Computed values

Formula; Space group; Case; Theory; Remark; Formation energy [eV/atom]; measured
NbSnSe₄; P3̄m1, no. 164; -; PBE+D3(BJ); -; -0.5; -
Cs2TeBrF6; Fm-3m; -; PET-MAD-S 1.6 (machine-learned potential); -; -2.2; -
NbAg₇; Im3̄m, no. 229; -; PW91; doubtful: it includes the strain energy of another functional's geometry; 0.4; -
La₂TiScO₆; P4/mmm, no. 123; -; PBE; doubtful: it includes the strain energy of another functional's geometry; -3.2; -
Zr5CrN6; Pmmm; -; PET-OMat-S (machine-learned potential); -; -1.6; -
AgAsS; Pnma; -; PBE; -; -0.1; -
Pb3ZrNb2O9; P4/mmm; -; PBEsol; -; -2.2; -
TiHfS₄; Cmmm, no. 65; -; PBEsol; -; -1.3; -
FeCoPd; Imm2, no. 44; -; PBEsol; -; 0.1; -
VNb₂TaO₈; P2/m, no. 10; -; r2SCAN; doubtful: it includes the strain energy of another functional's geometry; -2.8; -
Mg5ZnS5Se; P2; -; LDA; -; -1.3; -
PbSrTi₂O₆; Amm2, no. 38; -; MACE-MPA-0 (machine-learned potential); -; -2.9; -
Ta₇Mn₆C₈; P6/m, no. 175; -; PBE; -; 0.0; -
Mo6TlSe8; R-3; -; PBE; doubtful: it includes the strain energy of another functional's geometry; -0.5; -
TaSnS₄; Cmmm, no. 65; -; SCAN; doubtful: it includes the strain energy of another functional's geometry; -0.6; -
TaNb₂Ru₉; P4/mmm, no. 123; -; PBEsol; doubtful: it includes the strain energy of another functional's geometry; -0.1; -
Mo₂W₂Se₇Te; P3m1, no. 156; -; LDA; doubtful: it includes the strain energy of another functional's geometry; -0.6; -
LiNi₃F₇; C2/c, no. 15; -; PBE+U; -; -2.4; -
MoWN₂; Pmm2, no. 25; -; PBE; doubtful: it includes the strain energy of another functional's geometry; -0.2; -
YSc₂In₂N₅; R3m, no. 160; -; r2SCAN; -; -1.2; -
SnSi11; Cm; -; WC; doubtful: it includes the strain energy of another functional's geometry; 0.1; -
MgTa2O6; Cmmm; -; PBEsol; -; -2.9; -
Cu₃PAs; P6̄m2, no. 187; -; PET-MAD-S 1.6 (machine-learned potential); -; 0.2; -
InS; P6₃/mmc, no. 194; initial symmetry P63/mmc; PET-OMat-S (machine-learned potential); doubtful: it includes the strain energy of another functional's geometry; -0.5; InS (Pnnm): formation enthalpy -32 kcal/mol (298 K)
B11 TiCu; -; -; PBE; -; -0.1; formation enthalpy -22.25 kJ/mol (calorimetry)
ScAlN₂; I4̄2d, no. 122; -; PBEsol; -; -1.5; -
TiPtSSe₃; P3m1, no. 156; -; r2SCAN+rVV10; doubtful: it includes the strain energy of another functional's geometry; -0.9; -
HfTiO4; Cm; -; SevenNet-0+D3(BJ) (machine-learned potential); -; -3.3; HfTiO4 (orthorhombic alpha-PbO2 type, disordered, Pbcn): formation enthalpy -2034 kJ/mol (powder, 298 K, oxide-melt solution calorimetry with tabulated oxide enthalpies)
Mg₃CdZn₂Te₆; Pm, no. 6; -; PBE; -; -0.7; -
PbHgSe₂; R3m, no. 160; -; LDA; -; -0.2; -
GaInSb2; P3m1; -; PBEsol; -; -0.1; -
MnFeSi; P63/mmc; -; MACE-MPA-0 (machine-learned potential); -; -0.3; -